formula & symmetry & system & functional & remark & result & experimental value \\
\hline
CdZr3N & Pmmm, no. 47 & - & r2SCAN+rVV10 & - & N(E) within ~0.2 eV of EF 0.564 states/eV per atom & - \\
MgLaNiSi2 & I-4m2, no. 119 & - & r2SCAN+rVV10 & - & formation energy from the elements -0.6 eV per atom & - \\
Zn5CdTe5Se & Cm, no. 8 & - & PET-MAD-S 1.6 (machine-learned potential) & - & GH 21.91 GPa; E_Hill 56.79 GPa; maximum zone-centre vibrational frequency of the computational cell 194.1 cm^-1; energy of mixing ΔE_mix (reference states: Cd6Te5Se and Zn6Te5Se, both in space group Cm) 11.76 meV/atom; Poisson's ratio (Voigt–Reuss–Hill average) 0.296; longitudinal wave velocity of the polycrystalline aggregate 3.674 km/s & - \\
Li2MgHgN2 & R3m, no. 160 & - & r2SCAN & - & formation energy from the elements -0.3 eV per atom & - \\
ZrAg2In4 & P4/mmm, no. 123 & - & optB88-vdW & - & formation energy from the elements -0.1 eV per atom & - \\
ZrTi2Te6 & P-31m, no. 162 & - & HISS & - & calculated energy gap 0.0 eV & - \\
Ga2Sc2AlN5 & R3m, no. 160 & at a pressure of 9 GPa & DD-r2SCANH & - & calculated direct band gap 2.671 eV & - \\
ZrGeO4 & I41/amd, no. 141 & (001)-plane biaxial strain: -0.5% & PET-MAD-S 1.6 (machine-learned potential) & - & energy difference ΔE with respect to the unstrained lattice 0.654 meV/atom; mean in-plane stress σ∥ (positive = tensile) -1.794 GPa & - \\
La6AsP3Se2 & C2 & +0.8% biaxial strain in the (100) plane & HISS+SOC & - & N(E) within ~0.4 eV of EF 0.268 states/eV per atom; energy difference ΔE with respect to the unstrained lattice 1.465 meV/atom; mean in-plane stress σ∥ (positive = tensile) 1.045 GPa & - \\
ordered Al0.25Ga0.75N & Cm, no. 8 & - & r2SCAN & - & longitudinal wave velocity of the polycrystalline aggregate 8.087 km/s; polycrystalline transverse sound velocity 4.613 km/s; Debye temperature ΘD from the average sound velocity 682.8 K & - \\
In3Al2As5 & R3m & +4.5% uniaxial strain along [0001] & r2SCAN & - & calculated energy gap 0.3 eV & - \\
Li2MgIn & Fm-3m & - & vdW-DF-cx & - & atomic volume 19 Å3/atom & - \\
BiO2 & C2/c, no. 15 & - & PBEsol & without LO-TO splitting & maximum zone-center phonon frequency (no LO-TO splitting) 633 cm^-1 & - \\
SeO3 & P6322, no. 182 & - & PET-OMat-S (machine-learned potential) & - & atomic volume 10 Å3/atom & SeO3 (P-421c): volume = 15.32 Å³/atom (diffraction) \\
AcCuF6 & C2/m, no. 12 & at a pressure of 10 GPa & HSE06 & - & unit-cell edge length a 6.023 Å; b 6.960 Å; unit cell dimension c 4.600 Å; mass density 7.141 g cm⁻³; average nearest-neighbor distance ⟨dNN⟩ 1.937 Å; minimum first-shell distance around Ac 2.572 Å & - \\
VTl2F4 & I4/mmm & +0.8% biaxial strain in the (001) plane & PET-OMat-S (machine-learned potential) & - & lowest optical phonon frequency at Γ (imaginary shown as negative) 29.92 cm^-1 & - \\
ScNb2Mg & P4/mmm & - & r2SCAN & - & Fermi velocity averaged over the Fermi surface 2.837 10⁵ m/s; unscreened plasma energy averaged over polarisation directions 4.261 eV; intraband plasma energy for polarisation parallel to the basal plane 4.375 eV; c-axis unscreened plasma energy 4.023 eV; direction-averaged ρλ 11.27 10⁻¹⁶ Ω m²; basal-plane ρλ 10.44 10⁻¹⁶ Ω m² & - \\
LaNiRuGe2 & I-4m2, no. 119 & - & PBEsol & - & formation energy from the elements -0.7 eV per atom & - \\
ordered Hg0.25Zn0.75Te & P-43m, no. 215 & - & PBEsol & - & atomic volume 29 Å3/atom & - \\
InAuI2 & C2/m & +1% uniaxial strain along [100] & PBEsol & doubtful: the gap is so narrow that the bands may be crossed or inverted & calculated direct band gap 0.888 eV & - \\
Zn2PN3 & Cmc21, no. 36 & +2% [100] uniaxial strain & r2SCAN & - & static εr 11 & - \\
CoPt2Sn & P4/mmm & on the lattice of RhPt2Sn & PBEsol+DMFT & - & largest long-lived d-shell local moment in the paramagnetic state 1.334 μB; maximum equal-time d-shell moment 1.753 μB; quasiparticle mass enhancement factor m*/mb 3.967 & - \\
HfPbS3Te & P3m1 & - & r2SCAN+rVV10 & - & N(E) within ~0.2 eV of EF 0.374 states/eV per atom & - \\
MoNiAl2 & Fm-3m, no. 225 & (001)-plane biaxial strain: +1% & PBEsol & - & basal-plane ρλ 7.043 10⁻¹⁶ Ω m²; product of resistivity and electron mean free path along the c direction 6.955 10⁻¹⁶ Ω m²; mean in-plane stress σ∥ (positive = tensile) 2.016 GPa & - \\
InCu2Sn4 & R-3m, no. 166 & (11-20)-plane biaxial strain: +2% & r2SCAN+SOC & - & atomic volume 23 Å3/atom & - \\
InGaPSb & P21/m, no. 11 & - & r2SCAN & without LO-TO splitting & maximum zone-center phonon frequency (no LO-TO splitting) 326 cm^-1 & - \\
Au & Fm-3m, no. 225 & (111)-plane biaxial strain: +1.5% & LDA & - & basal-plane ρλ 8.367 10⁻¹⁶ Ω m²; product of resistivity and electron mean free path along the c direction 8.278 10⁻¹⁶ Ω m²; mean in-plane stress σ∥ (positive = tensile) 2.298 GPa & - \\
RbLi2Bi & R-3m & - & PBEsol+D3(BJ) & doubtful: the gap is so narrow that the bands may be inverted & mh* (harmonic average over directions) 0.165 m0 & - \\
SnFCl & P4/nmm, no. 129 & - & PET-OMat-S (machine-learned potential) & - & atomic volume 20 Å3/atom & SnFCl (Pnma): volume = 22.59 Å³/atom (diffraction) \\
CdInGaSnAs4 & I-4 & - & HSE06 & - & atomic volume 27 Å3/atom & - \\
InGaAl3N5 & R3m, no. 160 & (0001)-plane biaxial strain: +1.5% & CAM-B3LYP & doubtful: the k-mesh, or the interpolation on it, may be too coarse & calculated energy gap 6.3 eV & - \\
SrZrN2 & R-3m, no. 166 & (0001)-plane biaxial strain: +3.6% & HSE06 & - & atomic volume 15 Å3/atom & - \\